Crystal; Symmetry; System; Method; Remark; Result; measured
Tl2Hg3S4; C2/c; on the r2SCAN+rVV10 structure; HISS; -; theoretical minimum direct band gap 2.62 eV; -
calcite-type iron borate; -; -; revPBE+D3; "D3 may have made this false; without LO-TO splitting"; highest Γ-point phonon frequency 1174 cm-1; -
mercurous sulfate; P2/c; -; RPBE; -; "unit-cell edge length a 6.391 Å; unit cell dimension b 5.064 Å; lattice parameter c 9.550 Å; ∠(a, c) 87.02 °"; a = 6.277, b = 4.429, c = 8.36 Å (single crystal, 295 K, single-crystal X-ray diffraction, on the paper's own axes)
palladium iodate; Pbca; -; HSE06; -; enthalpy of formation -0.2 eV atom⁻¹; -
CsYTe3O8; R-3; on the r2SCAN structure; G0W0 from r2SCAN; -; theoretical minimum direct band gap 5.40 eV; -
pyrochlore yttrium dititanate; -; -; HSE06+D3; -; B0 216 GPa; bulk modulus 204 GPa (high-pressure X-ray diffraction)
KAg2SbS3; P-1; -; BLYP; -; "unit-cell edge length a 7.084 Å; unit cell dimension b 9.901 Å; lattice parameter c 11.375 Å; α 91.95 °; ∠(a, c) 92.19 °; unit-cell parameter γ 89.68 °"; -
Rb2Zn3(SeO3)4; P21/c; -; revTPSS; -; enthalpy of formation -1.2 eV atom⁻¹; -
L12 TiRh3; -; -; vdW-DF2; -; unit-cell edge length a 3.947 Å; a = 3.823 Å (73 to 80 at% Rh, annealed 1500 C)
spinel cobalt(II,III) oxide; -; -; r2SCAN+D3; D3 may have made this false; "shear modulus (isotropic average) 89.0 GPa; isotropic modulus of elasticity E 237 GPa; ν (polycrystalline) 0.331; stiffness matrix element C11 321 GPa; stiffness matrix element C12 191 GPa; stiffness matrix element C13 191 GPa"; shear modulus 83.7 GPa (polycrystal, 295 K, resonant ultrasound spectroscopy), Young's modulus 219 GPa (polycrystal, 295 K, resonant ultrasound spectroscopy), Poisson's ratio 0.308 (polycrystal, 295 K, resonant ultrasound spectroscopy)
orthorhombic TiPd martensite; -; -; OFR2; -; atomic volume 15 Å³ per atom; TiPd (Pm-3m): volume 16.08 Å³/atom (diffraction)
α-magnesium bismuthide; P-3m1; -; r2SCAN; -; stiffness matrix element C44 14.4 GPa; -
B2 YAu; Pm-3m; -; PBE; -; enthalpy of formation -0.9 eV atom⁻¹; -
tungsten tetraboride; P63/mmc; -; optB88-vdW; -; "shear modulus (isotropic average) 197 GPa; isotropic modulus of elasticity E 482 GPa; ν (polycrystalline) 0.222; stiffness matrix element C11 541 GPa; stiffness matrix element C12 116 GPa; stiffness matrix element C13 103 GPa"; -
triiron aluminide; Fm-3m; -; BLYP; -; spin magnetic moment of Fe 2.41 μB; ordered moment 1.46 μB (D03, for Fe, 298 K, A site, neutron diffraction)
ErPO4; I41/amd; -; r2SCAN0; the highest of several in any direction; LO phonon frequency at Γ 1236 cm-1; -